Calculated properties

thortveitite-type cadmium pyrovanadate, biaxial ε∥ = -3.6%, (001) plane
functional: GGA-PBE
volume: 14.2 Å3/atom
lab value: unstrained Cd2V2O7 (P-1): volume 12.79 Å³/atom (296 K, diffraction)

CsTlTiBr6 (P3m1)
functional: GGA-PBEsol
electron band mass: 1.83 mₑ

RbAgO (No. 139)
functional: HSE06@PBE
calculated band-gap energy: 2.98 eV

ScGaO3 (No. 62)
functional: GGA-PBEsol
volume: 10.0 Å3/atom

K2Zn6O7 (No. 136), biaxial ε∥ = -1.6%, (001) plane
functional: r²SCAN
electron band mass: 0.28 mₑ

Sr2ZrTiO6 (No. 123)
functional: GGA-PBE
volume: 13.4 Å3/atom

In2BNAs2 (No. 156)
functional: GGA-PBE
E_form: 0.10 eV per atom

hexagonal close-packed aluminum
functional: MEAM (force field)
remark: without LO-TO splitting
maximum zone-center phonon frequency (no LO-TO splitting): 296 cm⁻¹

BaSrZr2O6 (No. 123), biaxial ε∥ = +1.2%, (001) plane
functional: GLLB-SC
remark: doubtful
hole conductivity effective mass (directional harmonic mean): 1.573 mₑ

ZnTe (F-43m), +0.8% biaxial strain in the (001) plane
functional: GGA-PBEsol
remark: without LO-TO splitting
maximum zone-center phonon frequency (no LO-TO splitting): 180 cm⁻¹
lab value: unstrained ZnTe (zinc blende, F-43m): highest zone-centre phonon 177 cm⁻¹ (single crystal, 300 K, off-resonance Raman)

super-Cmcm indium antimonide
functional: r²SCAN
volume: 28.7 Å3/atom
lab value: InSb (F-43m): volume 33.98 Å³/atom (diffraction)

HgBe2STe2 (P3m1)
functional: GGA-PBE
volume: 24.0 Å3/atom

Ti2MoN3 (No. 71)
functional: PET-OMat-S (machine-learned potential)
softest optical mode frequency at q = 0 (negative if unstable): -170.3 cm⁻¹

Zr2NbN3 (No. 71)
functional: GGA-PBE
near-Fermi-level density of states (DOS, window half-width ≈ 0.4 eV): 0.378 states/eV per atom

Ca2ZrTiO6 (No. 123), using the Sr2ZrTiO6 cell parameters
functional: PW91
calculated band-gap energy: 1.54 eV

Ru5Ni3Ge4 (No. 25), using the Co5Ni3Ge4 cell parameters
functional: GGA-PBEsol
mean NN distance: 2.309 angstrom
mean first-shell distance ⟨R⟩ for the Ru site: 2.551 angstrom

RuCuAl2 (No. 67)
functional: r²SCAN
near-Fermi-level density of states (DOS, window half-width ≈ 0.2 eV): 0.458 states/eV per atom

In5Sn (C2/m)
functional: GGA-PBEsol
unit-cell parameter a: 16.70 angstrom
b lattice parameter: 3.423 angstrom
cell parameter along the c axis: 5.584 angstrom
ρ: 7.441 g cm⁻³
mean NN distance: 3.263 angstrom
∠(a, c) of the conventional cell: 104.4 °

RbNbO3 (Pm-3m)
functional: PBE0@PBE
calculated direct band gap: 4.451 eV

Ba2TiSnO6 (P4mm), -1% biaxial strain in the (001) plane
functional: GGA-PBE
electron band mass: 0.54 mₑ

Sb2SSeTe (No. 160)
functional: revPBE+D3(BJ)
remark: doubtful
hole conductivity effective mass (directional harmonic mean): 0.205 mₑ

bismuth sulfide (Bi2S3), ultrathin sheet
functional: HSE
calculated band-gap energy: 1.74 eV

InGa2AlAs4 (No. 6)
functional: mBJ
calculated direct band gap: 0.907 eV

GaB2N2P (No. 156), at 16 GPa
functional: GGA-PBEsol
electron band mass: 0.41 mₑ

manganese diboride (MnB2) (No. 191), at 5 GPa
functional: GGA-PBEsol
net spin moment: 0.00 μ_B/atom
lab value: MnB2 (AlB2 type, P6/mmm) at ambient pressure: saturation moment per atom 0.0833 μB (bulk magnetic measurements)

MgCuPBr (No. 25)
functional: GGA-PBEsol
near-Fermi-level density of states (DOS, window half-width ≈ 0.2 eV): 0.283 states/eV per atom
Fermi velocity averaged over the Fermi surface: 4.267 10⁵ m/s

WCrO6 (Cmm2)
functional: GGA-PBE
remark: doubtful
electron band mass: 1.01 mₑ

wurtzite MgS (P63mc), +1.6% biaxial strain in the (0001) plane, other dimensions held
functional: GGA-PBEsol
remark: without LO-TO splitting
maximum zone-center phonon frequency (no LO-TO splitting): 321 cm⁻¹
lab value: unstrained MgS (Fm-3m): highest zone-centre phonon 240 cm⁻¹ (infrared spectroscopy)

IrCo5 (No. 12), +0.5% [100] uniaxial strain
functional: LDA (VWN)
near-Fermi-level density of states (DOS, window half-width ≈ 0.2 eV): 1.473 states/eV per atom
spin polarisation in the vicinity of the Fermi level: -25.22 %
largest local magnetic moment (spin contribution): 1.721 μB

CsKSn2Cl6 (No. 123)
functional: GGA-PBEsol
hole conductivity effective mass (directional harmonic mean): 0.059 mₑ

WMoSe4, ultrathin sheet
functional: rev-vdW-DF2
electron affinity: 3.87 eV

Rb2OsCl3Br3 (No. 42)
functional: GGA-PBE
calculated band-gap energy: 0.00 eV